Computed values

Formula; Space group; Case; experimental value; Functional; Remark; Result
Ta3SeS5; -; free-standing 2D crystal; -; PBEsol; -; theoretical electronic band gap 0.00 eV
CuTi; P-6m2; P = 10 GPa; -; revPBE; -; "D(E) averaged from about 0.2 eV below to about 0.2 eV above E_F 1.094 states/eV per atom; average Fermi velocity 2.875 10⁵ m/s"
NbSeS; -; sheet, on the lattice of MoSeS; -; PBE; doubtful; work function φ 5.50 eV
LiBeAs; P4/nmm; +0.75% biaxial strain in the (110) plane; -; HSE06@PBE; -; theoretical electronic band gap 1.67 eV
CuGaSi; F-43m; -; -; PBE; -; volume per atom 16.4 Å^3/atom
MoS2; -; free-standing 2D crystal, uniaxial strain of -0.5% parallel to the shortest primitive vector; -; MACE-MPA-0 (machine-learned potential); without LO-TO splitting; maximum zone-center phonon frequency (no LO-TO splitting) 451 1/cm
ordered Zr0.5Ti0.5S2; P-4m2; P = 4 GPa; -; r2SCAN; -; volume per atom 18.8 Å^3/atom
Nb2Se3; P2_1/m; -1.5% isotropic strain within the (001) plane; -; PBE; -; "D(E) averaged from about 0.2 eV below to about 0.2 eV above E_F 0.473 states/eV per atom; strain energy 3.992 meV atom⁻¹; half-trace of the in-plane stress tensor (compression negative) -1.964 GPa"
K4HgP2; R-3m; -; volume = 35.78 Å³/atom (diffraction); PET-OMat-S (machine-learned potential); -; volume per atom 36.6 Å^3/atom
R8 Si; R-3; +1% uniaxial strain along [0001]; unstrained Si (diamond type, Fd-3m): density = 2.33 g/cm³; PBE; -; "a-axis length 9.443 angstrom; c 5.720 angstrom; ρ 2.534 g/cc; average nearest-neighbor distance ⟨d_NN⟩ 2.369 angstrom; smallest first-neighbour distance of silicon 2.364 angstrom; longest Si bond length in the first coordination shell 2.427 angstrom"
PtCoNiSi6; Imm2; -; -; PET-OMat-S (machine-learned potential); -; bulk modulus B_0 163 GPa
8H-ZnS; -; -; "ZnS (F-43m): electronic permittivity = 5.13; ZnS (phase not stated): refractive index = 2.356 (298 K); ZnS (wurtzite, P63mc): size of the birefringence = 0.004 (single crystal, at 1400 nm)"; PBEsol; -; "lowest optical phonon frequency at Γ (imaginary shown as negative) 33.24 1/cm; mean high-frequency relative permittivity 6.084; n_avg (long-wavelength limit, mean over directions) 2.466; double refraction (n_e − n_o) 0.007"
ordered Ca0.5Sr0.5TiO3; Amm2; -3% biaxial strain parallel to (001), zero out-of-plane strain; -; PBEsol; -; "hole effective mass (harmonic mean over directions) 1.188 m_e; strain energy 30.14 meV atom⁻¹; half-trace of the in-plane stress tensor (compression negative) -14.85 GPa"
AlScO3; C2/m; -0.75% isotropic strain within the (001) plane; -; PBE; -; "longest Al bond length in the first coordination shell 2.133 angstrom; lattice strain perpendicular to the (001) planes 0.547 %"
BaNCTeCl; P21/m; -1.2% biaxial strain in the (100) plane; -; PBE; -; theoretical minimum direct energy gap 2.610 eV
ordered Sn0.5Ge0.5ScSbS4; C222; +4.5% biaxial strain parallel to (001), zero out-of-plane strain; -; PBEsol; -; "average nearest-neighbor distance ⟨d_NN⟩ 2.632 angstrom; smallest first-neighbour distance of germanium 2.659 angstrom; longest Ge bond length in the first coordination shell 3.036 angstrom"
SiO2; C2/c; -3% uniaxial strain parallel to [001]; unstrained SiO2 (hexagonal): density = 2650 kg/m³ (298 K); PBE; -; "a-axis length 9.020 angstrom; b 4.968 angstrom; c 8.689 angstrom; ρ 2.205 g/cc; average nearest-neighbor distance ⟨d_NN⟩ 1.619 angstrom; smallest first-neighbour distance of oxygen 1.612 angstrom"
HfSi2C3; P63mc; -; -; PBEsol; -; hole effective mass (harmonic mean over directions) 0.464 m_e
HfSnS2Se2; P3m1; -; -; PBE+D3(BJ); -; volume per atom 23.7 Å^3/atom
AlGa2As3; P3m1; -; -; r²SCAN+rVV10; -; theoretical minimum direct energy gap 1.284 eV
rutile MgF2; P4_2/mnm; -1.5% uniaxial strain parallel to [100]; unstrained MgF2 (P42/mnm): volume = 10.88 Å³/atom (diffraction); WC; -; volume per atom 11.1 Å^3/atom
Mn3InAuO8; Cm; -; -; PBE; -; maximum site-projected spin moment 2.450 μB
WHf5N6; P4/mmm; -; -; HSE06; -; theoretical electronic band gap 0.00 eV
TiCuAg2; P4/mmm; P = 16 GPa; -; PBEsol; doubtful; net magnetic moment μ 0.45 μB/atom
2H-NbSe2; -; -0.5% isotropic strain within the (0001) plane; unstrained NbSe2 (P63/mmc): volume = 21.44 Å³/atom (diffraction); PBE+D3(BJ); -; volume per atom 20.4 Å^3/atom
Y2Se3; -; free-standing 2D crystal; -; HSE06@PBE; -; theoretical electronic band gap 3.01 eV
Cd5S4Se; R3m; at 4 GPa; -; mBJ; -; m_e* 0.23 m_e
HgTe; F-43m; -; volume = 33.85 Å³/atom (diffraction); PBE+D3(BJ); -; volume per atom 36.1 Å^3/atom
HfPtSeSTe2; -; sheet; -; PBEsol; -; average in-plane Young's modulus Y_2D 39.19 N/m
ordered FeGe1.5Si0.5; Fmm2; -; -; PBEsol; -; volume per atom 13.4 Å^3/atom
Al3AsSb2; P-4m2; +0.75% uniaxial strain parallel to [001]; -; AM05; -; theoretical minimum direct energy gap 0.785 eV
VBa2SbO6; P4/mmm; -; -; MACE-MPA-0 (machine-learned potential); -; volume per atom 14.0 Å^3/atom